SCAN+rVV10 run on Al2O3 (space group Pbcn), P substituting for O (site 1 of 2), 1 in 24 finished: net spin moment of the cell = 1 μB, largest spin moment on one atom = 0.316 μB
GGA-PBEsol run on CsTlZn2Sb2 (space group P-3m1), neutral Zn-on-Sb antisite, 24-atom cell, from the pure elements finished: formation energy = 1.66 eV
PET-MAD-S 1.6 (machine-learned potential) run on Ba2Au4Ga3Sb (space group P-4m2, no. 115), Sn-for-Sb substitution (Sn_{Sb}), substitution level 1/4 finished: substitution energy = 0.09 eV
N12 run on InCdBr3 (space group Pnma, no. 62), (001) surface plane, thickness t = 15.1 Å finished: electron affinity = 3.31 eV
HSE06 run on rocksalt SrS, (110) surface plane, thickness t = 8.4 Å finished: calculated band gap = 3.12 eV; vs experiment: bulk SrS (Fm-3m): band gap 4.32 eV (an indirect gap, at an unstated temperature)
MS1 run on TiNiAl2 (space group P4/mmm), (110) surface, 6.0 Å film finished: density of states within about 0.2 eV of the Fermi level = 0.904 states/eV per atom
HSE06 run on CaTiGeO5 (space group C2/c, no. 15), Cl-for-O substitution (Cl_{O}) (next to 1 Ge), substitution level 1/20 finished: calculated widest gap near the Fermi level = 2.884 eV, calculated gap between filled and empty levels = 1.696 eV, net spin moment of the cell = 1 μB, largest spin moment on one atom = 0.743 μB
HISS run on La3Ni3Ge2 (space group Cmcm, no. 63), (001) surface plane, thickness t = 7.9 Å finished: density of states within about 0.2 eV of the Fermi level = 0.485 states/eV per atom
HSE06 run on HfAgGe2 (space group P4/nmm, no. 129), (101) surface plane, thickness t = 10.7 Å (remark: doubtful: it includes the strain energy of another functional's geometry) finished: surface energy = 1.53 J/m²
optPBE-vdW run on Zr2Co12P7 (space group P-6), Sc substituting for Zr (18-fold site), 1 in 4 finished: density of states within about 0.4 eV of the Fermi level = 0.745 states/eV per atom, spin polarisation near the Fermi level = -15.56 %, net spin moment of the cell = 9.967 μB, largest spin moment on one atom = 0.745 μB
GGA-PBEsol run on K2HfH6 (space group P-62m), (10-10) surface, 5.4 Å film finished: calculated band gap = 3.10 eV
r²SCAN run on Zn2CdO3 (space group Cmc2_1, no. 36) finished: volume = 13.1 Å³ per atom
HISS run on TiWMn4 (space group F-43m, no. 216), Mg-for-Ti substitution (Mg_{Ti}), substitution level 1/4 finished: density of states within about 0.4 eV of the Fermi level = 0.653 states/eV per atom
GAM run on AgSn5 (space group Cmmm, no. 65), (100) surface plane, thickness t = 7.5 Å finished: calculated band gap = 0.00 eV
BLYP+D3(BJ) run on Cd3Hg2Te5 (space group Cm), neutral Te-on-Hg antisite (site 2 of 2), 30-atom cell, from the pure elements (remark: doubtful: it includes the strain energy of another functional's geometry) finished: formation energy = 1.66 eV
r²SCAN run on epsilon-Ti2N (space group P4_2/mnm, no. 136), (101) surface plane, thickness t = 10.2 Å finished: work function = 3.03 eV
LDA run on AgAlSe2 (space group P42/m), (101) surface, 17.2 Å film finished: calculated band gap = 2.36 eV; vs experiment: bulk AgAlSe2 (I-42d): band gap 2.55 eV
GGA-PBEsol run on GaB2P3 (space group Imm2, no. 44), (100) surface plane, thickness t = 10.1 Å finished: surface energy = 1.23 J/m²
GGA-PBEsol run on Fr2Ni3S4 (space group Fmmm, no. 69), (110) surface plane, thickness t = 7.6 Å finished: surface energy = 0.78 J/m²
GAM run on RhNiCu6 (space group P4/mmm, no. 123), neutral H in an interstitial position (H_{i}), supercell of 32 atoms finished: density of states within about 0.4 eV of the Fermi level = 0.688 states/eV per atom
GGA-PBEsol run on GeSi2 (space group I41/amd), (110) surface, 12.4 Å film, hydrogen-capped finished: electron affinity = 3.81 eV
GGA-PBEsol run on Pd5Au (space group C2/m), (100) surface, 4.5 Å film finished: work function = 5.46 eV
HISS run on AlB2 (space group P6/mmm, no. 191), (10-11) surface plane, thickness t = 18.3 Å (remark: doubtful) finished: work function = 4.32 eV
r²SCAN+rVV10 run on TiB (space group Pnma), (110) surface, 8.1 Å film finished: density of states within about 0.2 eV of the Fermi level = 0.539 states/eV per atom